Computed values

## trigonal PdAuGaSb (P3m1)
PET-OMAD-S (machine-learned potential) results
elastic constant C44: 33.27 GPa
Poisson's ratio (Hill average): 0.397
longitudinal speed of sound in a polycrystal: 3.614 km/s
transverse speed of sound in a polycrystal: 1.492 km/s
elastic Debye temperature: 186.8 K

## trigonal BV2 (P-3m1)
DFT (LDA) results
theoretical band gap: 0.0 eV

## In2GaP2As (I-4m2)
DFT (PBEsol) results
elastic constant C33: 100.3 GPa
elastic constant C44: 44.07 GPa
Poisson's ratio (Hill average): 0.282
Vickers hardness (empirical estimate): 5.190 GPa
longitudinal speed of sound in a polycrystal: 4.783 km/s
transverse speed of sound in a polycrystal: 2.636 km/s

## zinc-blende CdTe (F-43m)
HSE06@PBE results
theoretical band gap: 1.4 eV
experiment: band gap 1.45 eV (bulk)

## 4H-zinc sulfide (P63mc)
DFT (PBEsol) results
remark: without LO-TO splitting
highest zone-center phonon frequency: 338 cm-1
experiment: ZnS (F-43m): highest zone-centre phonon 277.5 cm⁻¹ (16 K, Raman scattering)

## RuIrAlCu (P3m1)
DFT (PBEsol) results
phonon-limited resistivity at 300 K: 23 μΩ cm

## tetragonal GaAl2As3 (I-4m2)
DFT (PBEsol) results
transverse speed of sound in a polycrystal: 3.102 km/s
elastic Debye temperature: 361.7 K

## K3Sb (P63/mmc)
DFT (PBEsol) results
remark: without LO-TO splitting
highest zone-center phonon frequency: 133 cm-1